Computed values

Q: What does DD-r2SCANH give for arsenic on the phosphorus site (site 3 of 3) in Al₄NP₃ (R3m) (1 out of 12)?
A: The computed largest spacing between adjacent energy levels near the Fermi level is 1.440 eV and the computed ε(lowest unoccupied) − ε(highest occupied) is 1.440 eV.

Task: estimate the GGA-PBEsol result for a neutral yttrium monovacancy (site 2 of 2) in Y₂SiMoO₈ (C2) (24-atom simulation cell) (remark: doubtful: it relaxed to a cell whose proportions differ from the given one's by over 8%).
Answer: computed largest spacing between adjacent energy levels near the Fermi level 2.460 eV and computed ε(lowest unoccupied) − ε(highest occupied) 0.000 eV

Q: What does GGA-PBEsol give for Ga₂Al₅SiP₂Sb₆ (P1) (long dopant–dopant distance)?
A: The computed largest spacing between adjacent energy levels near the Fermi level is 0.241 eV and the computed ε(lowest unoccupied) − ε(highest occupied) is 0.000 eV.

Task: estimate the HSE result for Mg₂CdZn₂Te₅ (I4̄m2).
Answer: computed largest spacing between adjacent energy levels near the Fermi level 2.246 eV and computed ε(lowest unoccupied) − ε(highest occupied) 2.246 eV

Q: What does HSE give for a neutral oxygen monovacancy (3-fold site) in NaAgN₂O₄ (Fdd2) (32-atom simulation cell)?
A: The computed largest spacing between adjacent energy levels near the Fermi level is 2.283 eV, the computed ε(lowest unoccupied) − ε(highest occupied) is 2.283 eV, the total spin magnetic moment of the cell is 2 Bohr magnetons and the maximum local spin moment is 0.802 Bohr magnetons.

Task: estimate the DD-r2SCANH result for neutral antisite rubidium on the potassium sublattice in RbK₂Bi (Fm3̄m) (32-atom simulation cell).
Answer: computed largest spacing between adjacent energy levels near the Fermi level 1.262 eV and computed ε(lowest unoccupied) − ε(highest occupied) 1.262 eV

Experiment gives Cd0.6Mg0.4Te (alloy, F-43m) a band gap of 2.35 eV (film, 5 K).
Q: What does HSE give for a neutral magnesium monovacancy (site 2 of 2) in Mg₂Cd₃Te₅ (Cm) (30-atom simulation cell)?
A: The computed largest spacing between adjacent energy levels near the Fermi level is 1.993 eV and the computed ε(lowest unoccupied) − ε(highest occupied) is 0.000 eV.

As measured, undoped CuAlTe2 (I-42d) has a band gap of 2.06 eV.
Task: estimate the GGA-PBEsol result for Zn substituting for Cu in CuAlTe2 (I-42d) (1 in 8).
Answer: computed largest spacing between adjacent energy levels near the Fermi level 1.013 eV and computed ε(lowest unoccupied) − ε(highest occupied) 0.000 eV

Measurements on undoped Zn2SiO4 (willemite, R-3) find a band gap of 5.4 eV.
Q: What does DD-RSH-CAM give for nickel on the zinc site in zinc silicate phase II (1 out of 8)?
A: The computed largest spacing between adjacent energy levels near the Fermi level is 6.840 eV, the computed ε(lowest unoccupied) − ε(highest occupied) is 6.840 eV, the total spin magnetic moment of the cell is 2 Bohr magnetons and the maximum local spin moment is 1.848 Bohr magnetons.

Measurements on Cu2CdSnS4 (tetragonal, I-42m) find a band gap of 1.39 eV.
Q: What does evGW0@r2SCAN give for wurtz-stannite CCdTS (remark: doubtful)?
A: The computed largest spacing between adjacent energy levels near the Fermi level is 0.318 eV.

Task: estimate the r²SCAN result for tin on the arsenic site (site 1 of 2) in InGa₅P₃As₃ (Pmm2) (1 out of 6).
Answer: computed largest spacing between adjacent energy levels near the Fermi level 0.245 eV and computed ε(lowest unoccupied) − ε(highest occupied) 0.000 eV

Task: estimate the HSE result for MgCd₂Zn₂O₅ (Cm).
Answer: computed largest spacing between adjacent energy levels near the Fermi level 1.946 eV and computed ε(lowest unoccupied) − ε(highest occupied) 1.946 eV

Task: estimate the HSE06+D3(BJ) result for bismuth on the selenium site in IrPS₃Se (P1̄) (1 out of 6).
Answer: computed largest spacing between adjacent energy levels near the Fermi level 1.415 eV and computed ε(lowest unoccupied) − ε(highest occupied) 0.000 eV

Q: What does HSE give for Hg substituting for Ag in AgVF6 (R-3) (1 in 4) (remark: doubtful)?
A: The computed largest spacing between adjacent energy levels near the Fermi level is 0.944 eV.

Task: estimate the r2SCAN+rVV10 result for a neutral Mo-on-W antisite in WMo2Te6 (P-6m2) (36-atom cell).
Answer: computed largest spacing between adjacent energy levels near the Fermi level 0.959 eV and computed ε(lowest unoccupied) − ε(highest occupied) 0.959 eV

As measured, Cu2SiS3 (Cc) has a band gap of 2.56 eV (powder).
Task: estimate the DSH result for monoclinic Cu₂SiS₃.
Answer: computed largest spacing between adjacent energy levels near the Fermi level 2.913 eV and computed ε(lowest unoccupied) − ε(highest occupied) 2.913 eV

Q: What does HSE give for Ba₂HgAsSb (P1̄)?
A: The computed largest spacing between adjacent energy levels near the Fermi level is 0.719 eV and the computed ε(lowest unoccupied) − ε(highest occupied) is 0.719 eV.

Q: What does EV93 give for lead on the gallium site (site 2 of 4) in In₂Ga₄P₅As (P3m1) (25% Pb-doped) (remark: doubtful: the moment doesn't fit the electron count, so bands are partly filled on this k-mesh)?
A: The computed largest spacing between adjacent energy levels near the Fermi level is 0.329 eV and the computed ε(lowest unoccupied) − ε(highest occupied) is 0.000 eV.

Q: What does HSE give for a neutral helium interstitial defect in K₂CrOF₅ (C2/c) (36-atom simulation cell)?
A: The computed largest spacing between adjacent energy levels near the Fermi level is 3.958 eV, the computed ε(lowest unoccupied) − ε(highest occupied) is 3.958 eV, the total spin magnetic moment of the cell is 4 Bohr magnetons and the maximum local spin moment is 1.040 Bohr magnetons.

Q: What does HSE give for a neutral scandium monovacancy (site 2 of 4) in Sc₄InAl₂N₇ (Cm) (42-atom simulation cell)?
A: The computed largest spacing between adjacent energy levels near the Fermi level is 2.304 eV and the computed ε(lowest unoccupied) − ε(highest occupied) is 0.000 eV.

Q: What does GGA-PBEsol give for a neutral H interstitial in Y4N2STe2 (C2/m) (27-atom cell)?
A: The computed largest spacing between adjacent energy levels near the Fermi level is 0.504 eV and the computed ε(lowest unoccupied) − ε(highest occupied) is 0.000 eV.

Q: What does GW (G0W0@r2SCAN) give for sulfur on the oxygen site (site 3 of 4) in hexagonal YGaO₃ (P6₃cm) (1 out of 18)?
A: The computed largest spacing between adjacent energy levels near the Fermi level is 4.687 eV and the computed ε(lowest unoccupied) − ε(highest occupied) is 4.687 eV.

Q: What does r2SCAN0 give for Ba substituting for Cs in Cs2AgF5 (P4/mmm) (12.5% Ba) (remark: doubtful: a hybrid seldom loses a moment, so this one has probably kept a false state from its start)?
A: The computed largest spacing between adjacent energy levels near the Fermi level is 3.397 eV, the computed ε(lowest unoccupied) − ε(highest occupied) is 0.000 eV, the total spin magnetic moment of the cell is 0.000 Bohr magnetons and the maximum local spin moment is 0.000 Bohr magnetons.

When undoped LiNbO3 (R3c) is measured, the band gap is 4.0 eV (approximate).
Q: What does HSE give for lead on the niobium site in ilmenite LN (1 out of 8)?
A: The computed largest spacing between adjacent energy levels near the Fermi level is 3.394 eV, the computed ε(lowest unoccupied) − ε(highest occupied) is 0.342 eV, the total spin magnetic moment of the cell is 1 Bohr magnetons and the maximum local spin moment is 0.191 Bohr magnetons.

Task: estimate the HSE result for a neutral Sc vacancy (site 1 of 2) in YSc2In3N6 (Cm) (24-atom cell).
Answer: computed largest spacing between adjacent energy levels near the Fermi level 0.662 eV, computed ε(lowest unoccupied) − ε(highest occupied) 0.000 eV, total spin magnetic moment of the cell 3 Bohr magnetons and maximum local spin moment 0.365 Bohr magnetons

Task: estimate the PBE0-1/3 result for Ba₃As₂O₈ (R3̄m).
Answer: computed largest spacing between adjacent energy levels near the Fermi level 7.801 eV and computed ε(lowest unoccupied) − ε(highest occupied) 7.801 eV

Task: estimate the r2SCAN+D3(BJ)-ATM result for calcium on the sodium site in NaLiZnO₂ (P3m1) (1 out of 9).
Answer: computed largest spacing between adjacent energy levels near the Fermi level 2.306 eV and computed ε(lowest unoccupied) − ε(highest occupied) 0.000 eV

In the lab, Nb2O5 (phase not stated) shows a band gap of 3.4 eV (n-type).
Task: estimate the DD-RSH-CAM result for scandium on the niobium site in zeta-niobium(V) oxide (1 out of 8).
Answer: computed largest spacing between adjacent energy levels near the Fermi level 3.418 eV, computed ε(lowest unoccupied) − ε(highest occupied) 3.418 eV, total spin magnetic moment of the cell 2 Bohr magnetons and maximum local spin moment 0.874 Bohr magnetons

Task: estimate the HSE12 result for strontium on the yttrium site (6-fold site) in MgY₂O₄ (Imma) (1 out of 8).
Answer: computed largest spacing between adjacent energy levels near the Fermi level 3.943 eV, computed ε(lowest unoccupied) − ε(highest occupied) 0.853 eV, total spin magnetic moment of the cell 1 Bohr magnetons and maximum local spin moment 0.465 Bohr magnetons

Task: estimate the r²SCAN result for a neutral Sr vacancy in Sr2CaMoN4 (Pmn21) (32-atom cell).
Answer: computed largest spacing between adjacent energy levels near the Fermi level 2.219 eV and computed ε(lowest unoccupied) − ε(highest occupied) 0.026 eV

When undoped Ga2O3 (C2/m) is measured, the band gap is 4.8 eV.
Q: What does HSE give for beryllium on the gallium site (4-fold site) in β-gallium(III) oxide (1 out of 16) (remark: doubtful)?
A: The computed largest spacing between adjacent energy levels near the Fermi level is 2.252 eV.

Q: What does DSH give for silver on the zinc site in zinc selenite (ZnSeO₃) (Pnma) (1 out of 8)?
A: The computed largest spacing between adjacent energy levels near the Fermi level is 3.307 eV, the computed ε(lowest unoccupied) − ε(highest occupied) is 2.716 eV, the total spin magnetic moment of the cell is 1 Bohr magnetons and the maximum local spin moment is 0.581 Bohr magnetons.